Calculated properties

YPd5Al2 in Fmmm, No. 69, Ga replacing Al, 1 in 8 by r2SCAN+rVV10 -> energy of substitution 0.6 eV
Mg2Rh2Al in P4/mbm, No. 127 by r2SCAN -> average volume per atom 16 Å3/atom
chalcopyrite AgGaSe2 by r2SCAN -> average volume per atom 25 Å3/atom; vs experimental value: volume 24.42 Å³/atom (diffraction)
Pt2PdSi4 in R-3m, Ag substituting for Pt, 1 in 8 by PET-OMat-S (machine-learned potential) -> energy of substitution 2.6 eV
Na3WO3F3 in R3, No. 146, neutral vacancy on the Na sublattice (site 2 of 3), 30-atom cell by r2SCAN -> average outward breathing displacement of the defect's nearest neighbours 0.127 Å, greatest distance moved by any host atom 0.200 Å
SrRhCoSi2 in I-4m2, No. 119, neutral vacancy on the Co sublattice, 25-atom cell, from the pure elements by r2SCAN+rVV10 -> E_form 1.7 eV
BaMgCu in P4/nmm, No. 129, neutral vacancy on the Mg sublattice, 24-atom cell, from the pure elements by PET-OMat-S (machine-learned potential) (remark: doubtful: it relaxed to a cell whose proportions differ from the given one's by over 8%) -> E_form 1.1 eV
Rh2AgSi in P4/mmm, No. 123 by MACE-MPA-0 (machine-learned potential) -> elastic stiffness constant C44 58.86 GPa, Poisson's ratio from the Hill-averaged bulk and shear moduli 0.329, vL (polycrystal) 4.804 km/s, transverse sound velocity vt of the polycrystalline aggregate 2.426 km/s, ΘD (elastic) 332.0 K
Ti2TaW2Mo4 in C2/m, (001) surface, 20.1 Å film by r2SCAN+SOC -> mean density of states in a window of roughly ±0.2 eV centred on EF 0.802 states/eV per atom
Mg3RuZn8 in P3m1, No. 156, Sn replacing Mg (next to 1 Mg, 3 Ru and 12 Zn), 1 in 9 by SevenNet-0 (machine-learned potential) -> energy of substitution 0.8 eV
ZrSnS3Se in Pmn21, No. 31, In replacing Sn, 1 in 4 by rVV10 -> energy of substitution 0.3 eV
Ni8Sb(1 1 0) surface in I4/mmm, No. 139, 10.6 Å film by r2SCAN -> mean density of states in a window of roughly ±0.2 eV centred on EF 1.209 states/eV per atom, spin polarization ratio near the Fermi energy -65.76 %, largest on-site spin moment 0.546 μ_B
WMo3P6SbAs in Cm, No. 8 by GAM -> formation energy -0.1 eV/atom
PdNiZnIn in F-43m, No. 216 by PBEsol -> average volume per atom 14 Å3/atom
Zr2AgAl2 in P4/mbm, (100) surface, 13.2 Å film by r2SCAN -> surface formation energy 1.9 J m-2
Ag2GeTe3(0 1 0) surface in Cmc21, No. 36, 11.4 Å film by PBEsol -> computed min. direct gap 0.400 eV